Computed values

With MS2, we obtain for rock-salt KBr (Fm-3m) a C33 of 37.6 GPa, a C44 of 5.3 GPa and a C66 of 5.3 GPa. In the lab, it shows a C44 of 5.1 GPa (cubic, single crystal, 298 K).

Calculations on B1 AgBr with r2SCAN meta-GGA yield a C33 of 66.3 GPa, a C44 of 7.5 GPa and a C66 of 7.5 GPa. As measured, AgBr (Fm-3m) has a C44 of 7.2 GPa (300 K).

Calculations on chalcopyrite CuInSe2 (I-42d) with optB86b-vdW yield a C33 of 74.4 GPa, a C44 of 29.2 GPa and a C66 of 29.2 GPa.

Calculations on half-Heusler BiErPd with revPBE yield a C33 of 119 GPa, a C44 of 38.0 GPa and a C66 of 38.0 GPa.

Calculations on hcp Mg with r2SCAN meta-GGA yield a C33 of 73.8 GPa, a C44 of 22.3 GPa and a C66 of 20.7 GPa. In the lab, Mg (P63/mmc) shows a C33 of 61.7 GPa (experimental value quoted from the AIP Handbook), a C44 of 16.4 GPa (experimental value quoted from the AIP Handbook) and a C66 of 17 GPa (single crystal).

With optB88-vdW, we obtain for ordered chalcopyrite P2SnZn a C33 of 101 GPa, a C44 of 50.4 GPa and a C66 of 50.0 GPa.

Calculations on beta-Mg2Si with LAK yield a C33 of 136 GPa, a C44 of 55.1 GPa and a C66 of 55.1 GPa. In experiments on it, the C44 is 46.4 GPa.

With HSE06+D3, we obtain for dolomite CaMg(CO3)2 (R-3) a C33 of 119 GPa, a C44 of 44.2 GPa and a C66 of 72.3 GPa. In the lab, it shows a C33 of 115 GPa (Brillouin scattering) and a C44 of 39.8 GPa (ultrasonic).

With HSE06 hybrid DFT, we obtain for ZB InP a C33 of 101 GPa, a C44 of 47.4 GPa and a C66 of 47.4 GPa. Experimentally, it has a C44 of 46 GPa (single crystal, 298 K).

With r2SCAN+D4, we obtain for cubic B6Y (Pm-3m) a C33 of 490 GPa, a C44 of 39.5 GPa and a C66 of 39.5 GPa.

Calculations on Pb4FeSb6S14 (P21/c) with DFT (PBE) yield a C33 of 38.3 GPa, a C44 of 16.4 GPa and a C66 of 8.3 GPa.

Calculations on colquiriite AlCaF6Li with B3LYP yield a C33 of 108 GPa, a C44 of 49.3 GPa and a C66 of 37.9 GPa.

Calculations on hcp Tb (P63/mmc) with RPBE yield a C33 of 76.2 GPa, a C44 of 23.1 GPa and a C66 of 23.4 GPa. In experiments on it, the C33 is 74.39 GPa (α, close-packed hexagonal, single crystal, 300 K) and the C44 is 21.4 GPa (single crystal, 295 K, ultrasonic pulse superposition).

Calculations on C15 TaV2 (Fd-3m) with DFT-LDA yield a C33 of 284 GPa, a C44 of 31.4 GPa and a C66 of 31.4 GPa.

With DFT-LDA, we obtain for RDP (H2O4PRb) (I-42d) a C33 of 70.5 GPa, a C44 of 11.9 GPa and a C66 of 6.1 GPa. Experiment gives it a C33 of 50 GPa (single crystal), a C44 of 10.2 GPa (tetragonal, single crystal, 293 K) and a C66 of 3.56 GPa (single crystal).

With vdW-DF-cx, we obtain for CuAu-type IrNb a C33 of 471 GPa, a C44 of 145 GPa and a C66 of 51.3 GPa.